Computed values

| Formula | Symmetry | Case | Method | Volume [Å³ per atom] | lab value |
|---|---|---|---|---|---|
| LiPt2Ga | I4/mmm | - | r2SCAN | 13.6 | - |
| orthorhombic Cs2 O13 W3 Y2 | Cmcm | NM calculation | r2SCAN | 20.2 | - |
| Sb2S3 | P21/m | - | r²SCAN+rVV10 | 25.0 | Sb2S3 (Pnma): volume 24.22 Å³/atom (128 K, diffraction) |
| rhombohedral Br3 Na1 | R3̄m | - | r2SCAN | 35.3 | - |
| orthorhombic Cd1 Cs1 In2 | Cmcm | - | r²SCAN+rVV10 | 38.8 | - |
| tetragonal F7 K3 Si1 | P4/mbm | - | r²SCAN+rVV10 | 14.2 | - |
| rhombohedral F6 Na1 P1 | R3̄m | - | r2SCAN | 11.4 | F6 Na1 P1 (Fm-3m): volume 13.79 Å³/atom (diffraction) |
| Zr2GaAl5 | Immm | - | r2SCAN | 17.1 | - |